With PET-MAD-S 1.6 (machine-learned potential), we obtain for Al1 B1 Cu2 Se4 [I-4] (remark: without LO-TO splitting) a highest optical phonon frequency at Γ of 526 cm⁻¹. Calculations on Cd1 Hg1 Se4 Zn2 [P-42m] (shear strain of +4.5% between the [110] and [001] directions) with PBEsol (remark: without LO-TO splitting) yield a highest optical phonon frequency at Γ of 205 cm⁻¹. Calculations on orthorhombic platinum silicide (+2% strain along [001], no Poisson relaxation) with MACE-MPA-0 (machine-learned potential) (remark: without LO-TO splitting) yield a highest optical phonon frequency at Γ of 358 cm⁻¹. Calculations on Cd4 Hg1 Se6 Zn1 [P3m1] with Stillinger-Weber (force field) (remark: without LO-TO splitting) yield a highest optical phonon frequency at Γ of 309 cm⁻¹. Calculations on Cu2 In1 Pd2 Sn1 [I4mm] ((110) biaxial strain, ε = +0.8%) with PBEsol (remark: without LO-TO splitting) yield a highest optical phonon frequency at Γ of 209 cm⁻¹. Calculations on magnesium silicide [Fm-3m] ((111) biaxial strain, ε = +2%) with PBEsol (remark: without LO-TO splitting) yield a highest optical phonon frequency at Γ of 285 cm⁻¹. As measured, unstrained Mg2Si (Fm-3m) has a highest zone-centre phonon of 267 cm⁻¹ (at 300 K). With rVV10, we obtain for CdI2-type nickel dioxide (shear strain of +1.2% between the [1-100] and [0001] directions) (remark: doubtful: it relaxed to a cell whose proportions differ from the given one's by over 8%; without LO-TO splitting) a highest optical phonon frequency at Γ of 617 cm⁻¹. With r²SCAN, we obtain for Bi1 K1 Se2 [R3m] (at 3 GPa) (remark: without LO-TO splitting) a highest optical phonon frequency at Γ of 172 cm⁻¹. Calculations on Ag1 Mg1 Sn1 [F-43m] with PET-OMat-S (machine-learned potential) (remark: without LO-TO splitting) yield a highest optical phonon frequency at Γ of 181 cm⁻¹. Calculations on Ti4ZrN4 [I4/m] with MACE-MPA-0 (machine-learned potential) (remark: without LO-TO splitting) yield a highest optical phonon frequency at Γ of 538 cm⁻¹. With r²SCAN, we obtain for Fe1 Re2 Sn3 [Cmmm] (using the Mn₂FeSn₃ cell parameters) (remark: doubtful; without LO-TO splitting) a highest optical phonon frequency at Γ of 245 cm⁻¹. With PET-OMAD-S (machine-learned potential), we obtain for H2 Hf1 Te1 [R3m] (remark: without LO-TO splitting) a highest optical phonon frequency at Γ of 1334 cm⁻¹. With r²SCAN, we obtain for Mg1 O2 Zn1 [R3m] (at 4 GPa) (remark: without LO-TO splitting) a highest optical phonon frequency at Γ of 575 cm⁻¹. Calculations on In2NAs [R3m] with r²SCAN (remark: without LO-TO splitting) yield a highest optical phonon frequency at Γ of 486 cm⁻¹. With PBEsol, we obtain for L12 AgCu3 [Pm-3m] (on the lattice of PdCu3) (remark: without LO-TO splitting) a highest optical phonon frequency at Γ of 255 cm⁻¹. Calculations on N2 Ru1 Sr2 [I4/mmm] with PET-MAD-S 1.6 (machine-learned potential) (remark: without LO-TO splitting) yield a highest optical phonon frequency at Γ of 797 cm⁻¹. Calculations on BeCu2BrCl3 [Cm] (-1.6% biaxial strain in the (010) plane) with GFN1-xTB (tight binding) (remark: without LO-TO splitting) yield a highest optical phonon frequency at Γ of 564 cm⁻¹. With optPBE-vdW, we obtain for B1 Ca1 Pt3 [P4mm] (remark: without LO-TO splitting) a highest optical phonon frequency at Γ of 591 cm⁻¹. With MACE-MPA-0 (machine-learned potential), we obtain for Nb1 Ru2 Ta2 W1 [Cmmm] (remark: without LO-TO splitting) a highest optical phonon frequency at Γ of 203 cm⁻¹. Calculations on A15 Nb₃Rh ((001) biaxial strain, ε = +0.75%) with r²SCAN (remark: without LO-TO splitting) yield a highest optical phonon frequency at Γ of 300 cm⁻¹. With r²SCAN, we obtain for 4H-silicon carbide (shear strain of +1.5% between the [0001] and [1-100] directions) (remark: without LO-TO splitting) a highest optical phonon frequency at Γ of 929 cm⁻¹. Experimentally, unstrained SiC (3-layer polytype, F-43m) has a highest zone-centre phonon of 795 cm⁻¹ (Raman). Calculations on NiAs-type titanium monosulfide ((10-10) biaxial strain, ε = -1.6%) with r²SCAN (remark: without LO-TO splitting) yield a highest optical phonon frequency at Γ of 363 cm⁻¹. Calculations on Hg2 Pb1 Se4 Zn1 [Pm] with PBEsol (remark: without LO-TO splitting) yield a highest optical phonon frequency at Γ of 208 cm⁻¹. With HSE06, we obtain for Ti2PdNi3Al2 [P-4m2] (remark: without LO-TO splitting) a highest optical phonon frequency at Γ of 338 cm⁻¹. With PET-OMAD-S (machine-learned potential), we obtain for B2 nickel monoaluminide (shear strain of +2.25% between the [001] and [110] directions) (remark: without LO-TO splitting) a highest optical phonon frequency at Γ of 314 cm⁻¹. Calculations on Nb6 Pd1 Ta1 [Pm-3] with PBEsol (remark: without LO-TO splitting) yield a highest optical phonon frequency at Γ of 256 cm⁻¹. Calculations on SrAg2Ga [R-3m] (-0.8% uniaxial strain along [1-100]) with SevenNet-0 (machine-learned potential) (remark: without LO-TO splitting) yield a highest optical phonon frequency at Γ of 136 cm⁻¹. Calculations on Be1 Hg1 S2 [Pmc2₁] with r²SCAN (remark: without LO-TO splitting) yield a highest optical phonon frequency at Γ of 569 cm⁻¹. With r²SCAN, we obtain for As1 Mo1 P1 [C2/m] (remark: without LO-TO splitting) a highest optical phonon frequency at Γ of 412 cm⁻¹. Calculations on In1 Pt2 Sc1 [P4/mmm] with PBEsol (remark: without LO-TO splitting) yield a highest optical phonon frequency at Γ of 297 cm⁻¹. With SevenNet-l3i5 (machine-learned potential), we obtain for V4CN [P-3m1] (remark: without LO-TO splitting) a highest optical phonon frequency at Γ of 599 cm⁻¹. Calculations on Ir2 Sn1 Y1 [I4/mmm] with MACE-MPA-0 (machine-learned potential) (remark: without LO-TO splitting) yield a highest optical phonon frequency at Γ of 213 cm⁻¹.